Calculated properties

When ordered Sc0.6Ga0.2Al0.2N (I4mm, tetragonal) (at the lattice parameters of Sc3InAlN5) is calculated with HSE06 hybrid DFT, the theoretical band gap is 1.5 eV.

We ran GW (G₀W₀@r2SCAN) on InB3N4 (Cm, monoclinic) (-0.5% (001) biaxial strain) and found that its theoretical band gap is 1.6 eV.

When Ag3InGa2S6 (C2/m, monoclinic) is calculated with evGW0@r2SCAN, the theoretical band gap is 2.0 eV.

We ran DFT-LDA on Nb2TiC3 (Immm) and found that its theoretical band gap is 0.0 eV.

We ran DD-r2SCANH on ordered NaCd0.5Zn1.5Al0.5Ga0.5O4 (P1, triclinic) and found that its theoretical band gap is 4.6 eV.

We ran GGA-PBEsol on V2CdCl6 (C2/m, monoclinic) (remark: not the ground state) and found that its theoretical band gap is 0.9 eV.

We ran HSE06 hybrid DFT on Ca2YN2 (C2/m, monoclinic) and found that its theoretical band gap is 0.0 eV.

We ran PBEsol+U on Ag2Zn2TeO6 (C2/m, monoclinic) (under 8 GPa) and found that its theoretical band gap is 0.6 eV.

When BaAg2SnS4 (I222, orthorhombic) (-1.2% uniaxial strain parallel to [010]) is calculated with GW (G₀W₀@HSE06), the theoretical band gap is 1.8 eV. As measured, BaAg2SnS4 (I222) has an optical gap of 1.77 eV (at room temperature, by diffuse reflectance, on a polycrystalline sample).

We ran HSE06 hybrid DFT on Ca3Ag (P-6m2, hexagonal) (at the lattice parameters of Ca3Mg) and found that its theoretical band gap is 0.0 eV.

When InGa2N3 (P3m1, trigonal) (+1.2% (0001) biaxial strain) is calculated with GGA-PBEsol, the theoretical band gap is 0.4 eV.

When Ag2HgBr2I2 (P1, triclinic) is calculated with evGW@r2SCAN, the theoretical band gap is 3.2 eV.